Simulation summary

KNa₇Co₂O₆ (potassium sodium cobalt oxide) [C2/m] | PBE+U | net magnetization: 0.00 μB/atom
HfSnS₂Se₂, nanosheet, +1.5% biaxial strain in its plane | HSE06 (remark: doubtful: the gap is so narrow that the bands may be crossed or inverted) | theoretical energy gap: 0.14 eV
Pt₇PdGeSi₇ [Pm] | PBE (remark: doubtful: it includes the strain energy of another functional's geometry) | ΔHf: -0.59 eV/atom
YGaO3 [R32] | PBE | single-crystal elastic constant C33: 206.9 GPa | single-crystal elastic constant C44: 51.65 GPa | Poisson's ratio (Voigt–Reuss–Hill average): 0.336 | polycrystalline P-wave velocity: 6.542 km/s | speed of sound (shear waves, polycrystal): 3.253 km/s | elastic-constant Debye temperature TD: 469.5 K
tellurium-I | PBE+rVV10L | min. optical phonon freq. at Γ (imag. as negative): 80.61 1/cm
K₅CuSe₃ (potassium copper selenide) [P6̄2m] | PET-OMat-S (machine-learned potential) | single-crystal elastic constant C11: 26.05 GPa | single-crystal elastic constant C12: 21.73 GPa | single-crystal elastic constant C13: 1.38 GPa | single-crystal elastic constant C33: 27.17 GPa | single-crystal elastic constant C44: -1.84 GPa
WS2 [P21/c], -1% uniaxial strain along [001] | PBEsol | atomic volume: 16.6 Å³ per atom [measured: unstrained WS2 (R3m): volume = 17.74 Å³/atom (diffraction)]
Hg2AsBr [R3m] | PBEsol | ΔHf: -0.15 eV/atom
BaS [F-43m] | HSE03 | theoretical energy gap: 3.49 eV [measured: BaS (Fm-3m): band gap = 4.0 eV]
GaSb (gallium antimonide), +4.5% biaxial strain in the (001) plane, other dimensions held | PW91 | min. optical phonon freq. at Γ (imag. as negative): 188.3 1/cm
CoPdGe₂ (cobalt palladium germanide) [Pmn2₁], +3% uniaxial strain along [100], other dimensions held | LDA | DOS within ~0.2 eV of EF: 0.401 states/eV per atom | strain energy per atom: 7.298 meV/atom | longitudinal stress in uniaxial tension (+) or compression (−): 5.192 GPa
MgGeO₃ (magnesium metagermanate) [Cm] | r²SCAN | mh* (harmonic average over directions): 4.149 mₑ
HfZrTi₂Si₄ (hafnium zirconium titanium silicide) [Pm], +3% uniaxial strain along [001] | PET-OMAD-S (machine-learned potential) | strain energy per atom: 6.789 meV/atom | longitudinal stress in uniaxial tension (+) or compression (−): 4.435 GPa
ferroelectric orthorhombic zirconia, +2% biaxial strain in the (100) plane | PBEsol+D3(BJ) | ε∞ (isotropic average): 5.563 | direction-averaged n(0): 2.359 [measured: unstrained ZrO2 (phase not stated): electronic permittivity = 4.8 (refractive index squared), refractive index = 2.1 (at 633 nm)]
Zn₃S₂Se [P3m1] | Stillinger-Weber (force field) | atomic volume: 20.9 Å³ per atom
KI (potassium iodide) [Fm3̄m] | r²SCAN | theoretical minimum direct band gap: 4.576 eV [measured: band gap = 6.2 eV (rocksalt)]
Mg₂SnGeN₄ [Pc] | PET-OMat-S (machine-learned potential) | min. optical phonon freq. at Γ (imag. as negative): 121.1 1/cm
GaSe, sheet, +0.75% biaxial strain in its plane | PBEsol | theoretical energy gap: 1.93 eV
CoGe₂ (cobalt digermanide) [Cmce] | PBE | DOS within ~0.4 eV of EF: 0.404 states/eV per atom
MgZnO2 [Pm], -0.75% biaxial strain in the (001) plane | MACE-MPA-0+D3(BJ) (machine-learned potential) | strain energy per atom: 0.734 meV/atom | half-trace of the in-plane stress tensor (compression negative): -1.305 GPa
HgTe (mercury telluride) [F4̄3m] | LDA | shear modulus (VRH average): 14.99 GPa | polycrystalline Young's modulus (Hill): 40.72 GPa | single-crystal elastic constant C11: 58.79 GPa | single-crystal elastic constant C12: 42.17 GPa | single-crystal elastic constant C44: 22.25 GPa | Poisson's ratio (Voigt–Reuss–Hill average): 0.358 [measured: shear modulus = 14.6 GPa (290 K, Hill average from single-crystal stiffnesses), Young's modulus = 39.4 GPa (290 K, Hill average from single-crystal stiffnesses), C11 = 53.86 GPa (single crystal, 290 K, ultrasonic), C12 = 36.76 GPa (single crystal, 290 K, ultrasonic), C44 = 21.16 GPa (single crystal, 290 K, ultrasonic), Poisson's ratio = 0.344 (isotropic average of measured elastic constants)]
MnNiP₂S₆ [C2] | PBE0 | highest spin magnetic moment among all atomic sites: 4.354 μ_B
SrCdBiF (strontium cadmium bismuth fluoride) [P4/nmm], on the lattice of SrCdSbF | HSE06@PBE | theoretical minimum direct band gap: 1.289 eV
Na₄SnS₄ (sodium tetrathiostannate) [P4̄2₁c] | PBEsol+D3(BJ) | average electron effective mass: 0.31 mₑ